Fe₅Co₂Ni [R3m] by HSEsol -> density of states within about 0.2 eV of the Fermi level 0.262 states/eV per atom, spin polarisation near the Fermi level -14.06 %, largest spin moment on one atom 3.254 μB
NbRu₂Mg [Fm-3m] by PBEsol -> elastic constant C44 92.33 GPa, Poisson's ratio (Hill average) 0.309, longitudinal speed of sound in a polycrystal 6.075 km/s, transverse speed of sound in a polycrystal 3.193 km/s, elastic Debye temperature 432.4 K
MgSb₄O₈ [P-1] by MACE-MPA-0 (machine-learned potential) -> shear modulus (Hill average) 32.68 GPa, Young's modulus (Hill average) 85.68 GPa, Poisson's ratio (Hill average) 0.311, longitudinal speed of sound in a polycrystal 4.673 km/s, transverse speed of sound in a polycrystal 2.449 km/s, elastic Debye temperature 330.8 K
Co₂PtCu₈ [C2/m] by r²SCAN -> volume 11.9 Å³/atom
HgMoO₄ [C2/c] by PBEsol -> volume 13.6 Å³/atom; vs measured: volume 13.58 Å³/atom (diffraction)
Cd₄SnSTe₄ [R-3m] by HSE06 -> theoretical band gap 0.00 eV
SnPtSSe₃ [Pm] by rVV10 -> energy of formation -0.38 eV/atom
MnPdP [P4/nmm], using the MnNiP cell parameters by PBEsol+DMFT -> largest lasting moment of a d shell in the paramagnet 1.879 μB, largest instantaneous moment of a d shell 2.500 μB
SrScAgTe₃ [Cmcm] by PBE0-1/3 -> theoretical smallest direct gap 2.379 eV
ordered Ba₀.₅Ca₀.₅Pb₂ [Pnma], biaxially strained by +3% in the (010) plane by r²SCAN -> lattice constant a 9.804 Å, lattice constant b 7.092 Å, lattice constant c 12.15 Å, density 7.911 g/cm³, mean distance to the nearest neighbour 3.259 Å, shortest distance from Ca to its first shell of neighbours 3.225 Å
Ir₄PtNi [Pm] by PBEsol -> volume 13.8 Å³/atom
Pd₄In [Imma] by r²SCAN -> density of states within about 0.2 eV of the Fermi level 0.651 states/eV per atom